Calculated properties

1. Sr2AgAu3Al6 (P-6m2, No. 187): PET-OMAD-S (machine-learned potential) volume 19.5 Å³ per atom
2. Al5PAsSb3 (Imm2), at 3 GPa: r²SCAN volume 25.0 Å³ per atom
3. wurtsalt ZnZrN2: PET-MAD-S 1.6 (machine-learned potential) volume 12.2 Å³ per atom
4. WTi2Ru5 (Fmm2, No. 42): PET-OMAD-S (machine-learned potential) volume 14.1 Å³ per atom
5. alpha-Ta2C (P-3m1): r2SCAN-L volume 13.9 Å³ per atom [measured: volume = 13.77 Å³/atom (293 K, diffraction)]
6. SbSeBr (R3m, No. 160): rev-vdW-DF2 volume 30.3 Å³ per atom
7. Ti3Sn (Pm-3m, No. 221), +1% strain applied along the [111] axis: HSE06 volume 17.9 Å³ per atom
8. Al2B3N4P (Imm2, No. 44): r²SCAN volume 8.8 Å³ per atom
9. GaAl2P2Sb (I-4m2, No. 119), -3.6% strain applied along the [001] axis: PET-MAD-S 1.6+D3(BJ) (machine-learned potential) volume 22.5 Å³ per atom
10. 2H-ScCuO2 (P6_3/mmc, No. 194), -1% strain applied along the [0001] axis: PBEsol volume 12.5 Å³ per atom [measured: unstrained ScCuO2 (P63/mmc): volume = 12.79 Å³/atom (300 K, diffraction)]
11. ScCuS2 (P-42_1m, No. 113): optB88-vdW volume 17.8 Å³ per atom [measured: ScCuS2 (P3m1): volume = 18.40 Å³/atom (diffraction)]
12. HfAs2O6F2 (P-3m1, No. 164): rVV10 volume 15.0 Å³ per atom
13. MnPd2In (Fm-3m, No. 225), at a pressure of 5 GPa: r²SCAN volume 15.7 Å³ per atom
14. Hf2ZnN (R-3m, No. 166), -2.4% (0001) biaxial strain: optB86b-vdW volume 14.9 Å³ per atom
15. Ta4Mo3 (P6/mmm, No. 191): SevenNet-l3i5 (machine-learned potential) volume 17.7 Å³ per atom
16. KZnAs (P4/nmm, No. 129): r²SCAN volume 24.2 Å³ per atom [measured: KZnAs (P63/mmc): volume = 26.43 Å³/atom (diffraction)]
17. PdCuAl2 (P4/mmm, No. 123): r2SCAN+D3(BJ)-ATM volume 13.5 Å³ per atom
18. DyYV2O8 (I-4m2): PBEsol volume 13.1 Å³ per atom
19. AgGaBr2I2 (P1, No. 1): PBEsol volume 35.8 Å³ per atom
20. Rh4Zn3Al (I4/mmm): PBEsol volume 13.1 Å³ per atom
21. ordered Sc2Sn0.5Si0.5O2 (Cmmm, No. 65): r2SCAN+rVV10 volume 16.2 Å³ per atom
22. LiCO3 (R-3c, No. 167): SevenNet-0 (machine-learned potential) volume 10.7 Å³ per atom
23. Ga2Al2As3Bi (R3m, No. 160): PBEsol volume 24.8 Å³ per atom
24. ordered WNbSi3.5Ge0.5 (I4mm, No. 107): r2SCAN+SOC volume 14.2 Å³ per atom